{"compound": "intermetallic Pt₂AuIn", "space_group": "P4/mmm", "method": "SCAN+rVV10", "volume per atom [Å³ per atom]": 16.2}
{"compound": "chalcopyrite copper gallium diselenide", "space_group": "I4̄2d", "system": "-1.6% uniaxial strain along [100]", "measured": "unstrained CuGaSe2 (I-42d): volume = 21.76 Å³/atom (293 K, diffraction)", "method": "DFT-HSE06", "volume per atom [Å³ per atom]": 22.1}
{"compound": "cesium gold bromide Cs₃Au₂Br", "space_group": "P4/mmm", "method": "rev-vdW-DF2", "volume per atom [Å³ per atom]": 39.7}
{"compound": "Mg₃HgS₂Te₂", "space_group": "R3m", "method": "PET-OMat-S (machine-learned potential)", "volume per atom [Å³ per atom]": 29.0}
{"compound": "Ga3PAs2", "space_group": "P63mc", "method": "PET-MAD-S 1.6 (machine-learned potential)", "volume per atom [Å³ per atom]": 21.9}
{"compound": "intermetallic Nb₃Ru", "space_group": "P4/mmm", "method": "r2SCAN+SOC", "volume per atom [Å³ per atom]": 16.9}
{"compound": "intermetallic MgPdInSn", "space_group": "P3m1", "method": "DFT-HSE06", "volume per atom [Å³ per atom]": 23.1}
{"compound": "BaGa2Se2Te2", "space_group": "Cccm", "method": "PET-MAD-S 1.6 (machine-learned potential)", "volume per atom [Å³ per atom]": 32.8}
{"compound": "calcium mercury bromide CaHgBr₂", "space_group": "R3̄m", "method": "DFT (LDA)", "volume per atom [Å³ per atom]": 31.0}
{"compound": "O1-nickel dioxide", "space_group": "P3̄m1", "method": "rVV10", "remark": "doubtful: it relaxed to a cell whose proportions differ from the given one's by over 8%", "volume per atom [Å³ per atom]": 10.0}
{"compound": "indium monosulfide (InS)", "space_group": "P6̄m2", "measured": "InS (Pnnm): volume = 23.29 Å³/atom (diffraction)", "method": "PET-OMAD-S+D3(BJ) (machine-learned potential)", "volume per atom [Å³ per atom]": 24.5}
{"compound": "intermetallic Mo₂WRu₃Ni₆", "space_group": "C2/m", "system": "-2.4% biaxial strain in the (001) plane", "method": "DFT-r2SCAN", "volume per atom [Å³ per atom]": 12.1}
{"compound": "silver zinc indium selenide AgZn₂InSe₄", "space_group": "I4̄2m", "system": "-3% biaxial strain in the (001) plane", "method": "DFT-HSE06", "volume per atom [Å³ per atom]": 25.0}
{"compound": "intermetallic SrCu₂Cd", "space_group": "R3̄m", "method": "N12", "volume per atom [Å³ per atom]": 22.4}
{"compound": "intermetallic Hf₂SnBi₃", "space_group": "P4̄m2", "method": "BEEF-vdW", "volume per atom [Å³ per atom]": 26.7}
{"compound": "ZrSe3", "space_group": "P21/m", "system": "+2% uniaxial strain along [010]", "measured": "unstrained ZrSe3 (P21/m): volume = 23.74 Å³/atom (diffraction)", "method": "HSE06+D3(BJ)", "volume per atom [Å³ per atom]": 22.7}
{"compound": "intermetallic HfAu₂", "space_group": "P6/mmm", "method": "N12", "volume per atom [Å³ per atom]": 17.9}
{"compound": "Mg3ZnS3Te", "space_group": "Pm", "method": "rMS-RPBEl", "remark": "doubtful: the cell isn't fully relaxed", "volume per atom [Å³ per atom]": 24.9}
{"compound": "Al2BP3", "space_group": "P3m1", "system": "+2% uniaxial strain along [0001]", "method": "DFT-PBEsol", "volume per atom [Å³ per atom]": 17.7}
{"compound": "zinc aluminate spinel", "measured": "volume = 9.44 Å³/atom (diffraction)", "method": "DFT-PBEsol", "volume per atom [Å³ per atom]": 9.5}
{"compound": "Al₂B₃N₅", "space_group": "I4̄m2", "system": "at 4 GPa", "method": "DFT-r2SCAN", "volume per atom [Å³ per atom]": 7.5}
{"compound": "Sc3Rh2Pt", "space_group": "P4/mmm", "method": "SOGGA11", "volume per atom [Å³ per atom]": 17.5}
{"compound": "zinc oxide (ZnO)", "space_group": "F4̄3m", "measured": "ZnO (P63mc): volume = 11.90 Å³/atom (293 K, diffraction)", "method": "PET-OMat-S (machine-learned potential)", "volume per atom [Å³ per atom]": 12.4}
{"compound": "potassium tin magnesium telluride K₂SnMg₂Te₄", "space_group": "C2/m", "method": "DFT-PBEsol", "volume per atom [Å³ per atom]": 33.7}
{"compound": "silver bismuth sulfide AgBi₃S₆", "space_group": "P1̄", "method": "PET-OMAD-S (machine-learned potential)", "volume per atom [Å³ per atom]": 24.1}
{"compound": "ZnAl2SeTe3", "space_group": "P1", "system": "-1.5% uniaxial strain along [001]", "method": "vdW-DF-C09", "volume per atom [Å³ per atom]": 28.6}
{"compound": "Ru₂SrSiGe", "space_group": "I4mm", "method": "AM05", "volume per atom [Å³ per atom]": 18.2}
{"compound": "lanthanum copper germanide LaCu₂Ge₂", "space_group": "I4/mmm", "method": "DFT-PBEsol", "volume per atom [Å³ per atom]": 17.6}
{"compound": "intermetallic Pt₃Mg", "space_group": "Pm3̄m", "measured": "Pt3Mg (P4/mmm): volume = 14.00 Å³/atom (diffraction)", "method": "DFT-PBEsol", "volume per atom [Å³ per atom]": 14.9}
{"compound": "barium zinc aluminum germanide BaZn₂AlGe", "space_group": "Fmm2", "method": "DFT-r2SCAN", "volume per atom [Å³ per atom]": 22.0}
{"compound": "calcium rhodium platinum oxide CaRhPtO₆", "space_group": "P312", "method": "DFT-HSE06", "volume per atom [Å³ per atom]": 12.8}
{"compound": "Cu3Sn", "space_group": "P63/mmc", "system": "+1% biaxial strain in the (0001) plane", "measured": "unstrained Cu3Sn (Cmcm): volume = 14.27 Å³/atom (293 K, diffraction)", "method": "DFT-r2SCAN", "volume per atom [Å³ per atom]": 14.2}